Calculated properties

Sn$_4$NiPd$_2$ [R$\bar{3}$m, #166] | r²SCAN | lowest optical phonon frequency at Γ (imaginary shown as negative) 67.35 cm⁻¹
RhAgCs$_2$Cl$_6$ [P$\bar{3}$m1, #164] | vdW-DF3-opt2 | B$_0$ 15 GPa
InAl$_5$As$_3$Bi$_3$ [P3m1, #156] | PBEsol | B$_0$ 52 GPa
Mg2CdZnO4 [P-4m2] | r²SCAN (remark: without LO-TO splitting) | highest-frequency Γ mode without LO–TO splitting 629 cm⁻¹
Cu$_3$InPd$_2$ [P4/mmm, #123] | HISS | density of electronic states g(E) within roughly 0.2 eV on either side of the Fermi level 0.190 states/eV per atom
ScYLi$_2$S$_4$ [P2/m, #10] | HSE06 | theoretical bandgap 2.66 eV
InSc$_4$YN$_6$ [P3m1, #156] | PET-OMAD-S (machine-learned potential) | volume 11.9 A^3/atom
PbWF6 [R-3] | PBEsol | ΔE$_f$ -2.25 eV/atom
HfBi$_2$CaO$_6$ [R3, #146], -2.4% biaxial strain in the (0001) plane | MACE-MPA-0 (machine-learned potential) | volume 15.0 A^3/atom
MgCsSbBr$_6$ [P312, #149] | HSE06 (remark: without LO-TO splitting) | highest-frequency Γ mode without LO–TO splitting 243 cm⁻¹
Be$_7$CdS$_5$Se$_3$ [P3m1, #156], +1.5% biaxial strain in the (0001) plane | SevenNet-0 (machine-learned potential) | volume 17.1 A^3/atom
SnZn$_2$ [Fm$\bar{3}$m, #225] | LDA | lowest optical phonon frequency at Γ (imaginary shown as negative) 112.1 cm⁻¹
Sc$_2$SbSe [R$\bar{3}$m, #166] | r²SCAN | lowest optical phonon frequency at Γ (imaginary shown as negative) 140.3 cm⁻¹
alpha-Ta$_2$C, +1.6% biaxial strain in the (11-20) plane | vdW-DF-C09 | volume 14.0 A^3/atom [experimental value: unstrained Ta2C (P-3m1): volume 13.77 Å³/atom (293 K, diffraction)]
Pt$_2$RuSc$_3$ [P4/mmm, #123] | WC | theoretical bandgap 0.00 eV
Au$_4$Ca$_2$Ba$_2$As$_3$P [Cm, #8] | r²SCAN | lowest optical phonon frequency at Γ (imaginary shown as negative) 48.43 cm⁻¹
CsK3Se2 [P-4m2] | PBEsol | ΔE$_f$ -1.07 eV/atom
Cu2CdSiSeTe3 [Cm], -3% uniaxial strain along [100] | PET-MAD-S 1.6 (machine-learned potential) | volume 26.3 A^3/atom
Y$_2$NBi [P4/nmm, #129], -1% biaxial strain in the (110) plane | r²SCAN | length of lattice vector a 4.530 Å | cell parameter along the c axis 8.972 Å | density ρ 7.230 g/cm^3 | mean nearest-neighbour distance 2.488 Å | distance from bismuth to the closest atom in its first coordination shell 3.184 Å | maximum distance from Bi to its first-shell neighbors 3.855 Å
MgLi$_2$GeTe$_4$ [I$\bar{4}$, #82], +1% biaxial strain in the (001) plane | CHGNet 0.3.0 (machine-learned potential) | volume 31.1 A^3/atom
Zn$_2$LiNaCs$_2$Se$_4$ [C222, #21] | r²SCAN | conduction-band effective mass 0.23 m₀
AuInPd [R-3m] | HSE06 | density of electronic states g(E) within roughly 0.2 eV on either side of the Fermi level 0.309 states/eV per atom
MoAl$_2$Ba$_3$O$_9$ [P$\bar{3}$m1, #164] | r²SCAN | lowest optical phonon frequency at Γ (imaginary shown as negative) 82.38 cm⁻¹
Rb$_4$I$_3$BrF$_4$ [Amm2, #38], +1.5% uniaxial strain along [001] | HSE06 | theoretical E$_g$^dir 2.736 eV